Formula	Space group	System	Functional	Remark	Result	measured
Co₂NiRu	No. 8	+3% biaxial strain in the (010) plane	r²SCAN	-	density of states within about 0.2 eV of the Fermi level 1.029 states/eV per atom; mean Fermi velocity 2.815 10⁵ m/s; spin polarisation near the Fermi level -51.23 %; largest spin moment on one atom 1.987 μB	-
GePt₈	No. 139	on the lattice of Ru8Ge	GGA-PBEsol	-	density of states within about 0.2 eV of the Fermi level 0.857 states/eV per atom	-
Cu₃Mo₃Ru₂	No. 155	-	r²SCAN	-	density of states within about 0.2 eV of the Fermi level 0.612 states/eV per atom; shear modulus (Hill average) 77.32 GPa; Young's modulus (Hill average) 207.9 GPa; elastic constant C11 347.6 GPa; elastic constant C12 160.9 GPa; elastic constant C13 172.8 GPa	-
CrF₆Hf	No. 148	-	r²SCAN	-	density of states within about 0.2 eV of the Fermi level 0.535 states/eV per atom; spin polarisation near the Fermi level 100 %; largest spin moment on one atom 3.555 μB	-
Co₂CuHf₄	No. 166	-	GAM	-	density of states within about 0.2 eV of the Fermi level 1.031 states/eV per atom	-
GeSeTe	-	sheet, -1% biaxial strain in its plane	MS2	-	density of states within about 0.2 eV of the Fermi level 0.565 states/eV per atom; energy relative to the unstrained cell 3.081 meV/atom; mean in-plane stress, positive in tension -0.803 N/m	-
Zr3W2	I4/mmm	+1.6% uniaxial strain along [001]	BLYP	-	density of states within about 0.2 eV of the Fermi level 1.470 states/eV per atom	-
HfInPd₂	No. 123	-	HSEsol	-	density of states within about 0.2 eV of the Fermi level 0.338 states/eV per atom; mean Fermi velocity 5.461 10⁵ m/s	-
Ag₃Fe	No. 221	-	r2SCAN+SOC	not the ground state; doubtful: the run may have ended in a false, metastable or unconverged electronic or spin state	density of states within about 0.2 eV of the Fermi level 1.441 states/eV per atom; largest spin moment on one atom 3.344 μB; largest orbital moment on one atom, in size 0.154 μB	-
Rh4NiSi2	R-3m	-	LDA+SOC	-	density of states within about 0.2 eV of the Fermi level 0.769 states/eV per atom	-
CuGaMgPt	No. 216	-	mBEEF	-	density of states within about 0.2 eV of the Fermi level 0.285 states/eV per atom; mean Fermi velocity 11.11 10⁵ m/s	-
Sn2VSSe5	P3m1	-	DFT-LDA	-	density of states within about 0.2 eV of the Fermi level 0.476 states/eV per atom; spin polarisation near the Fermi level 75.49 %; largest spin moment on one atom 1.253 μB	-
La2Cu2AlInGa4	Pmm2	-	mBEEF	-	density of states within about 0.2 eV of the Fermi level 0.274 states/eV per atom	-
C₁₂In	-	two-dimensional (2D) nanosheet, on the lattice of LiC12	r²SCAN	-	density of states within about 0.2 eV of the Fermi level 0.136 states/eV per atom	-
SnMoGe2	Pmc21	-	mBEEF	-	density of states within about 0.2 eV of the Fermi level 0.223 states/eV per atom	-
LaNd₂OSn	No. 123	-	GGA-PBEsol	-	density of states within about 0.2 eV of the Fermi level 2.519 states/eV per atom; spin polarisation near the Fermi level 83.30 %; largest spin moment on one atom 3.269 μB	-
PtZn₇	No. 225	+1% biaxial strain in the (110) plane	r²SCAN	-	density of states within about 0.2 eV of the Fermi level 0.222 states/eV per atom	-
beta-tantalum heminitride	-	+0.75% biaxial strain in the (0001) plane	rSCAN	-	density of states within about 0.2 eV of the Fermi level 0.328 states/eV per atom	-
Hg4MnSe4Te	I-4	-	r²SCAN	-	density of states within about 0.2 eV of the Fermi level 0.030 states/eV per atom; spin polarisation near the Fermi level 88.65 %; largest spin moment on one atom 4.419 μB; orbital moment of the most magnetic element 0.009 μB	-
inverse Heusler CoMn₂Si	-	-	PBEsol+SOC	-	density of states within about 0.2 eV of the Fermi level 0.773 states/eV per atom; largest spin moment on one atom 2.518 μB; largest orbital moment on one atom, in size 0.025 μB	-
CuInNiPd	No. 47	-	GGA-PBEsol	-	density of states within about 0.2 eV of the Fermi level 0.310 states/eV per atom; mean Fermi velocity 4.898 10⁵ m/s	-
CoPd	Pmma	at 20 GPa	HSE	-	density of states within about 0.2 eV of the Fermi level 0.359 states/eV per atom; spin polarisation near the Fermi level -42.89 %; shear modulus (Hill average) 51.35 GPa; Young's modulus (Hill average) 143.5 GPa; largest spin moment on one atom 2.377 μB; Poisson's ratio (Hill average) 0.397	CoPd (alloy, Fm-3m) at ambient pressure: ordered moment = 2 μB (for Co, neutron diffuse scattering)
ScSe₃	No. 63	+2.4% uniaxial strain along [010]	LAK	-	density of states within about 0.2 eV of the Fermi level 0.143 states/eV per atom	-
Cu₄Nb₃	No. 139	-	PBEsol+SOC	-	density of states within about 0.2 eV of the Fermi level 0.698 states/eV per atom	-
FeGa₄Sc₂Sn₂	No. 139	+0.75% biaxial strain in the (001) plane	r²SCAN	doubtful	density of states within about 0.2 eV of the Fermi level 0.241 states/eV per atom	-
L12 Cu₃Pd	-	-1.5% uniaxial strain along [110]	r²SCAN	doubtful: the k-mesh, or the interpolation on it, may be too coarse	density of states within about 0.2 eV of the Fermi level 0.353 states/eV per atom; mean Fermi velocity 7.356 10⁵ m/s	-
WZn₂Zr₅	No. 139	-3% biaxial strain in the (110) plane, other dimensions held	HSE03+SOC	-	density of states within about 0.2 eV of the Fermi level 0.885 states/eV per atom	-
AlCu	No. 221	-	rSCAN	-	density of states within about 0.2 eV of the Fermi level 0.290 states/eV per atom; mean Fermi velocity 9.085 10⁵ m/s	-
C₂Cr₃N₃Ta₂	No. 156	-0.75% biaxial strain in the (0001) plane	SCAN+rVV10	-	density of states within about 0.2 eV of the Fermi level 0.228 states/eV per atom; energy relative to the unstrained cell 2.628 meV/atom; mean in-plane stress, positive in tension -5.773 GPa	-
Al₅Cu₃Ru	No. 119	+2.4% uniaxial strain along [100]	DFT-LDA	-	density of states within about 0.2 eV of the Fermi level 0.481 states/eV per atom	-
B19 IrW	No. 51	+3.38% shear strain between [001] and [100]	BEEF-vdW	-	density of states within about 0.2 eV of the Fermi level 0.653 states/eV per atom; mean Fermi velocity 5.184 10⁵ m/s; energy relative to the unstrained cell 8.918 meV/atom; shear stress 5.544 GPa	-
CuNiY	No. 51	-1% biaxial strain in the (100) plane	GGA-PBEsol	-	density of states within about 0.2 eV of the Fermi level 0.673 states/eV per atom; energy relative to the unstrained cell 1.221 meV/atom; mean in-plane stress, positive in tension -0.892 GPa	-